* Ca-Mg-Y compound Ca2MgY [P4mm, No. 99]: r2SCAN meta-GGA calculated band gap 0.00 eV
* Co3SiAl2 [P4/mmm, No. 123]: PET-OMat-S (machine-learned potential) energy of formation -0.58 eV/atom
* zircon-type HfSiO4: GGA-PBEsol (remark: without LO-TO splitting) top optical phonon 1007 cm-1; vs experiment: highest zone-centre phonon = 1018 cm⁻¹ (Raman spectroscopy)
* β-TeO3, (0001) biaxial strain, ε = -2%: TM energy relative to the unstrained cell 5.242 meV/atom, mean in-plane stress, positive in tension -3.437 GPa
* HfTaAl2 [Cmmm]: SevenNet-0 (machine-learned potential) (remark: doubtful: it relaxed to a cell whose proportions differ from the given one's by over 8%; without LO-TO splitting) top optical phonon 312 cm-1
* silver aluminum fluoride AgAlF6 [R-3, No. 148]: SOGGA11 (remark: doubtful: a missing or small moment may come from starting with too little spin, or none) density of states within about 0.2 eV of the Fermi level 1.365 states/eV per atom
* IrSiGe [Pmn21, No. 31]: r2SCAN meta-GGA density of states within about 0.2 eV of the Fermi level 0.317 states/eV per atom
* scandium selenide Sc2Se3 [P21/m, No. 11]: PET-OMat-S (machine-learned potential) shear modulus (Hill average) 21.82 GPa, Young's modulus (Hill average) 55.28 GPa, Poisson's ratio (Hill average) 0.267, longitudinal speed of sound in a polycrystal 3.982 km/s, transverse speed of sound in a polycrystal 2.247 km/s, elastic Debye temperature 254.1 K
* Ba-Au-Cu compound BaAuCu [P-6m2, No. 187]: GGA-PBEsol elastic constant C13 36.54 GPa, elastic constant C33 57.44 GPa, elastic constant C44 23.61 GPa, Drude plasma energy (mean over directions) 4.014 eV, Drude plasma energy (in the basal plane) 4.349 eV, Drude plasma energy (along c) 3.243 eV
* In7N3As3Sb [Imm2, No. 44]: r2SCAN meta-GGA density of states within about 0.4 eV of the Fermi level 0.127 states/eV per atom
* Zr-Ag-Al compound ZrAgAl [P-6m2, No. 187]: AM05 density of states within about 0.2 eV of the Fermi level 0.711 states/eV per atom, mean Fermi velocity 3.527 10⁵ m/s
* Ta2Nb4CN2 [C2, No. 5]: SevenNet-0 (machine-learned potential) lowest optical phonon at the zone centre (negative if imaginary) 97.14 cm⁻¹
* InAl4P4As [R3m, No. 160]: MACE-MPA-0 (machine-learned potential) lowest optical phonon at the zone centre (negative if imaginary) 51.06 cm⁻¹
* Al4AsBi3 [P-43m, No. 215]: SevenNet-0 (machine-learned potential) volume 30.5 Å³/atom
* Ba2CrSbO6 [Fm-3m, No. 225], (111) biaxial strain, ε = +1.5%: PBEsol+U net moment 0.30 μB/atom
* KAlO2 [P63/mmc]: r2SCAN meta-GGA calculated band gap 5.34 eV
* GaAl2N3 [Cmc21]: r²SCAN-L volume 10.7 Å³/atom
* SnZnSeTe [Pm, No. 6]: SevenNet-l3i5 (machine-learned potential) bulk modulus 11 GPa
* Ta-W-Mo compound Ta3W2Mo [P4/mmm, No. 123]: PET-OMat-S (machine-learned potential) shear modulus (Hill average) 64.28 GPa, Young's modulus (Hill average) 176.5 GPa, elastic constant C11 341.4 GPa, elastic constant C12 176.0 GPa, elastic constant C13 176.5 GPa, elastic constant C33 343.4 GPa
* GaAl3BP5 [R3m, No. 160], +2% biaxial strain parallel to (0001), zero out-of-plane strain: GGA-PBEsol calculated smallest direct gap 0.777 eV
* Co-Ni compound Co4Ni [Immm, No. 71], (100) biaxial strain, ε = -1.2%: GGA-PBEsol net moment 1.41 μB/atom
* Mg-Rh-Cu compound MgRhCu2 [I-4m2, No. 119]: LDA+SOC calculated band gap 0.00 eV
* strontium telluride SrTe3 [P4/mbm, No. 127]: GGA-PBEsol bulk modulus 39 GPa
* MgAg2SiS4 [P-42m, No. 111]: GGA-PBEsol volume 21.1 Å³/atom
* ScGaSe2O6F2 [Pm]: SevenNet-0 (machine-learned potential) (remark: without LO-TO splitting) top optical phonon 831 cm-1
* WC-type RuB, (11-20) biaxial strain, ε = +3.6%: PET-OMAD-S (machine-learned potential) volume 10.4 Å³/atom
* nickel oxide NiO [R-3m, No. 166], uniaxial [11-20] strain of -1.5%: SevenNet-l3i5 (machine-learned potential) highest zone-centre vibration of the computed cell 390.8 cm⁻¹, energy relative to the unstrained cell 1.317 meV/atom, uniaxial stress, positive in tension -2.967 GPa
* L12 Pt3Ga [Pm-3m, No. 221]: BEEF-vdW lowest optical phonon at the zone centre (negative if imaginary) 83.12 cm⁻¹
* Sc6SiGeC2 [Fm-3m]: DFT-LDA bulk modulus 120 GPa
* Ti-Al compound TiAl [Cm, No. 8]: DFT-LDA (remark: doubtful: it includes the strain energy of another functional's geometry) energy of formation -0.31 eV/atom; vs experiment: TiAl (P4/mmm): formation enthalpy = -75.32 kJ/mol
* orthorhombic tridymite (SiO2) [C2221, No. 20], (001) biaxial strain, ε = +0.5%: r2SCAN meta-GGA volume 15.0 Å³/atom; vs experiment: unstrained SiO2 (C2221): volume = 15.08 Å³/atom (diffraction)
* orthorhombic LaYO3 [Pnma]: r2SCAN meta-GGA longest distance from Y to its first shell of neighbours 2.293 Å